1. Ca<sub>2</sub>SrN<sub>2</sub> (100) surface (C2/m, #12): r²SCAN ionization energy 1.93 eV
2. schmitterite (UTeO5) (Pbcm): HSE calculated min. direct gap 3.88 eV
3. In<sub>2</sub>CdGeN<sub>4</sub> (103) surface (I-42m, #121): r²SCAN surface formation energy 1.56 J/m2
4. BiTlO<sub>2</sub> (C2/c, #15): r²SCAN compression modulus 19 GPa
5. AuPt<sub>4</sub>La (F-43m, #216): r²SCAN volume 18.5 Å³ per atom
6. Lu<sub>10</sub>Li<sub>10</sub>O<sub>19</sub> (C2, #5): r²SCAN modulus of rigidity 62 GPa, elastic modulus (E) 156 GPa
7. Bi<sub>3</sub>Sr<sub>8</sub>AsTe<sub>2</sub> (C2, #5): r²SCAN+rVV10 compression modulus 34 GPa
8. YMgBePN4 (I-4): an estimate of Ce³⁺'s light (PBEsol ΔSCF and a learned potential's force constants, scaled to measurement) est. Ce(III) 5d-to-4f transition energy in emission 2.45 eV
9. AlNiNb (F-43m, #216): r²SCAN density ρ 6.25 g/cm3, E<sub>coh</sub> 5.30 eV per atom
10. Cd<sub>2</sub>Cu<sub>3</sub>Si (P4<sub>1</sub>32, #213): r²SCAN density ρ 8.45 g/cm3, formation energy with respect to competing phases 39 meV per atom, E<sub>coh</sub> 3.09 eV per atom, N(E<sub>F</sub>) 0.26 per eV per atom
11. In<sub>2</sub>Ca<sub>8</sub>O<sub>11</sub> (Cmcm, #63): r²SCAN compression modulus 122 GPa
12. KC<sub>6</sub> (P6<sub>3</sub>/mmc, #194): r²SCAN+rVV10 volume 12.0 Å³ per atom
13. PtSr<sub>4</sub>BO<sub>3</sub>N (001) surface (P4/nmm, #129): r²SCAN+rVV10 surface formation energy 0.77 J/m2
14. TiO<sub>2</sub> (P-3m1, #164): r²SCAN E<sub>form</sub> -3.15 eV per atom [expt.: TiO2 (P42/mnm): formation enthalpy -943.9 kJ/mol (298 K, CODATA review of thermochemical data)]
15. Zr<sub>4</sub>SrCN<sub>4</sub> (10-110) surface (R-3m, #166): r²SCAN r2SCAN molecular adsorption energy of NH<sub>3</sub> -0.79 eV
16. Ac<sub>2</sub>NTe (P4/nmm, #129): GGA-PBEsol modulus of rigidity 25 GPa, elastic modulus (E) 65 GPa